Simulation summary

Mg2Si [#225] / DFT-r2SCAN / volume: 21.2 Å3/atom [experimental value: volume = 21.34 Å³/atom (diffraction)]